Computed values

Formula; Space group; Case; Theory; Remark; Result; measured
CaYZn₄; Immm; -; DFT-PBEsol; -; elastic Debye temperature 313.6 K; -
Sc3Al3N2O6; C2/m; -; AM05; -; "theoretical widest gap near the Fermi level 2.945 eV; theoretical gap between filled and empty levels 2.945 eV"; -
SrCa3AgPd3; Pmm2; -; MACE-MPA-0 (machine-learned potential); -; formation energy -0.56 eV per atom; -
rubidium silver bismuth chloride (Rb₂AgBiCl₆); I4/m; S substitutional on Cl (4-fold site), 1 in 18; DFT-HSE06; -; theoretical gap between filled and empty levels 0.000 eV; -
CdHg₂C₃N₆; C2/m; -; PET-OMat-S (machine-learned potential); -; volume 14.4 Å³ per atom; -
ZrPd5Zn4; P4/mmm; (101) surface, 11.8 Å film; DFT-r2SCAN; -; "mean distance to the nearest neighbour 2.600 Å; distance between the film's outermost nuclei 11.30 Å; shortest distance between two atoms 2.524 Å"; -
MnRu2As; Fm-3m; -; DFT-PBEsol; -; "lattice constant a 5.961 Å; density 10.41 g/cm³; mean distance to the nearest neighbour 2.581 Å; mean distance from As to its 8 nearest neighbours 2.581 Å"; -
Ca2Pt3Cu; R-3m; neutral Ca-on-Pt antisite, 24-atom cell, from the pure elements; vdW-DF-C09; doubtful: it includes the strain energy of another functional's geometry; formation energy 1.99 eV; -
(001) Mn₃Co₂ surface; C2/c; 5.8 Å film; PBEsol+DMFT; -; theoretical band gap 0.00 eV; -
TiSnPtS₆; R3; nanosheet, 1 layer; HSEsol; -; mean electron effective mass 0.93 electron masses; -
mercury sulfide (HgS); Pmmn; (100) surface plane, 4.2 Å film; SCAN+rVV10; -; ionization potential 6.07 eV; HgS (phase not stated): ionisation energy = 5.9 eV (photoelectric threshold)
alumina (Al₂O₃); Cm; neutral missing Al atom, 30-atom cell, O-rich; DFT (LDA); doubtful: it includes the strain energy of another functional's geometry; formation energy 5.50 eV; -
MgMnAu₂; -; (110)-oriented slab, about 9 Å thick, with Al for the outermost Mg; PBEsol+DMFT; -; "largest lasting moment of a d shell in the paramagnet 3.916 μB; largest instantaneous moment of a d shell 3.981 μB"; -
NbO-type molybdenum mononitride; -; -; DFT-HSE06; -; theoretical band gap 0.00 eV; MoN (phase not stated): band gap = 0 eV (a metal, no gap)
Ca₆AuAg; I4/mmm; -; DFT-r2SCAN; -; "lattice constant a 5.267 Å; lattice constant c 19.06 Å"; -
InGa3P3Sb; Pmm2; -; DFT-r2SCAN; -; "lattice constant a 4.020 Å; lattice constant b 8.164 Å; lattice constant c 5.706 Å"; -
Mg3N2; Ia-3; Mn substituting for Mg, 1 in 24; DFT-HSE06; -; "theoretical widest gap near the Fermi level 2.031 eV; theoretical gap between filled and empty levels 2.031 eV; net spin moment of the cell 5 μB; largest spin moment on one atom 4.112 μB"; undoped Mg3N2 (Ia-3): band gap = 2.8 eV
Zr2InAl; I-4m2; (100) surface, 8.3 Å film; DFT-r2SCAN; -; "mean distance to the nearest neighbour 2.894 Å; distance between the film's outermost nuclei 6.648 Å; shortest distance between two atoms 2.833 Å"; -
CsK3Sc2In2O8; C2/m; -; SevenNet-l3i5 (machine-learned potential); -; formation energy -2.09 eV per atom; -
Ba₂LaAu; P4mm; -; DFT-HSE06; -; "density of states within about 0.2 eV of the Fermi level 1.121 states/eV per atom; mean Fermi velocity 3.181 10⁵ m/s"; -
Ti4NO; I41md; (110) surface, 12.3 Å film; PBEsol+DMFT; -; "largest lasting moment of a d shell in the paramagnet 0.700 μB; largest instantaneous moment of a d shell 1.746 μB; mass enhancement of the quasiparticles 1.503"; -
Fe₈N; -; (101)-oriented slab, about 8 Å thick; DFT-HSE06; -; work function 4.54 eV; -
(100) Co₂Pd₆Ni surface; Fmmm; 3.8 Å film; DFT-PBEsol; -; "mean distance to the nearest neighbour 2.428 Å; distance between the film's outermost nuclei 1.952 Å; shortest distance between two atoms 2.360 Å"; -
La3Ag3Zn8; C2/m; neutral La vacancy (site 2 of 2), 28-atom cell, from the pure elements; DFT-HSE06; doubtful: it includes the strain energy of another functional's geometry; formation energy 3.09 eV; -